{"formula": "orthorhombic PtSi", "case": "-1.5% biaxial strain in the (100) plane", "xc": "DFT-HSE06", "average volume per atom [Å3/atom]": 14.7, "expt.": "unstrained PtSi (Pnma): volume = 14.79 Å³/atom (diffraction)"}
{"formula": "tetragonal Cs2AuCdI", "sg": "P4/nmm", "case": "at 2 GPa", "xc": "DFT-PBEsol", "average volume per atom [Å3/atom]": 36.4}
{"formula": "tetragonal Zn5S4Te", "sg": "I-4m2", "xc": "PBE0-1/3", "elastic tensor component C33 [GPa]": 94.76, "elastic tensor component C44 [GPa]": 43.11, "Poisson's ratio (Hill)": 0.301, "longitudinal sound velocity vl (polycrystalline) [km/s]": 5.025, "polycrystalline shear wave velocity [km/s]": 2.680, "Debye temperature ΘD from the average sound velocity [K]": 320.8}
{"formula": "rhombohedral La6IrO12", "sg": "R-3", "xc": "DFT-HSE06", "theoretical energy band gap [eV]": 2.28}